DFT results

Formula  Space group  System  Functional  Volume [Å³ per atom]  experimental value
V2Ru3In  P4/mmm  -  PET-MAD-S 1.6 (machine-learned potential)  14.6  -
Cd₄N₂BrI  R3̄m, rhombohedral  -  TM  19.5  -
KRbSnCl₆  P3m1, trigonal  -  PET-MAD-S 1.6 (machine-learned potential)  28.9  -
Pb₅Si₂C  Cmm2, orthorhombic  -  HSEsol  25.8  -
ordered Zn₀.₅Cd₀.₅Se  Cm, monoclinic  -  PET-MAD-S 1.6 (machine-learned potential)  25.7  -
Y₂AsSe  Pmmn, orthorhombic  -  r2SCAN  24.3  -
SrRu2As2  I4/mmm  -  LDA  18.5  -
Li₂GeSe₂Te  Imm2, orthorhombic  -  SevenNet-0 (machine-learned potential)  26.2  -
ScBiS₃  P2₁/m, monoclinic  -  r2SCAN  26.0  -
In2Ga3As4Sb  R3m  -2% biaxial strain in the (0001) plane  SG4  25.2  -
Pd3Cu2  R-3m  at 8 GPa  MACE-MPA-0 (machine-learned potential)  13.6  -
Heusler MnCo₂Sn  -  under uniaxial strain of -1.5% in the [110] direction  r²SCAN+rVV10  12.9  unstrained MnCo2Sn (Fm-3m): volume 13.57 Å³/atom (diffraction)